DFT results

compound & space group & system & theory & remark & B0 [GPa] & measured \\
\hline
cubic trichromium silicide (Cr3Si) & Pm-3n & - & r²SCAN+D3 & - & 167 & - \\
clinopyroxene calcium magnesium metasilicate & - & - & PBE0, Reuss's bound, as under hydrostatic pressure & - & 104 & bulk modulus = 114 GPa (diopside, 300 K) \\
bixbyite yttria & - & - & PBEsol & - & 149 & bulk modulus = 150 GPa (cubic) \\
tetragonal CsPb2Br5 & - & - & rev-vdW-DF2, Reuss's bound, as under hydrostatic pressure & - & 16 & bulk modulus = 11.5 GPa (tetragonal layered, high-pressure diffraction) \\
rhombohedral Sb2Te3 & R-3m & - & PBE+D3 & - & 39 & bulk modulus = 44.8 GPa (single crystal) \\
rock salt ytterbium monoselenide & - & - & HSE06 & - & 49 & bulk modulus = 61 GPa (powder, high-pressure X-ray diffraction) \\
C49 zirconium disilicide & - & - & r²SCAN+D4 & - & 133 & - \\
calcite-type iron carbonate & - & - & vdW-DF2, under hydrostatic pressure & - & 96 & bulk modulus = 123.7 GPa (siderite) \\
smithsonite (zinc carbonate) & - & on the r2SCAN structure & AFQMC, under hydrostatic pressure & in a supercell of 10 atoms, carried to the infinite crystal by the RPA & 134 & bulk modulus = 124 GPa \\
cubic ruthenium(IV) oxide (RuO2) & Pa-3 & - & r²SCAN+D3 & - & 269 & bulk modulus = 399 GPa (cubic Pa-3) \\
Sr(NO3)2 & Pa-3 & - & rVV10 & - & 38 & bulk modulus = 33.7 GPa (at 293 K) \\
monoclinic NiSO4·H2O & C2/c & - & optB88-vdW & - & 70 & bulk modulus = 60 GPa (monoclinic kieserite type (alpha), high-pressure crystallography) \\
Ni3V2O8 & Cmce & - & BLYP & - & 121 & bulk modulus = 143 GPa (powder, high-pressure X-ray diffraction to 7.6 GPa) \\
O3-LCO & - & - & PET-OMat, Reuss's bound at 300 K, on a structure that the potential relaxed and DFT didn't & - & 126 & bulk modulus = 149.2 GPa \\
antifluorite magnesium plumbide & - & - & HSEsol & - & 44 & bulk modulus = 38.6 GPa \\
α-Al2O3 & R-3c & - & r2SCAN & - & 256 & bulk modulus = 254 GPa \\
rock salt sodium fluoride & Fm-3m & - & PBE & - & 45 & bulk modulus = 46.7 GPa (villiaumite, piston-cylinder compression) \\
O'3-sodium nickel oxide & C2/m & - & r²SCAN+U, Reuss's bound at 300 K & - & 113 & bulk modulus = 119.6 GPa (monoclinic Jahn-Teller distorted layered, 290 K, high-pressure neutron powder diffraction) \\
orthorhombic titanium(III) oxychloride (TiOCl) & Pmmn & - & HSE06+D3, Reuss's bound, as under hydrostatic pressure & - & 35 & bulk modulus = 31 GPa (orthorhombic layered oxyhalide, ambient-pressure phase, 300 K, synchrotron x-ray powder diffraction) \\
alpha-Sr3(PO4)2 & R-3m & - & AM05 & - & 87 & bulk modulus = 89.5 GPa (powder, room-temperature synchrotron XRD in multianvil press to 20 GPa) \\
rhombohedral dicalcium nitride (Ca2N) & R-3m & - & BLYP, Reuss's bound, as under hydrostatic pressure & - & 30 & bulk modulus = 45 GPa (synchrotron powder XRD in a diamond-anvil cell at room temperature) \\
Cs2HgCl4 & Pnma & - & LDA & - & 14 & - \\
C15 cerium dialuminide & - & - & PBEsol & - & 78 & bulk modulus = 63 GPa (C15 Laves, powder, 298 K, methanol-ethanol medium, high-pressure XRD) \\
spinel manganese ferrite & Fd-3m & - & optB86b-vdW & - & 160 & bulk modulus = 185 GPa (spinel) \\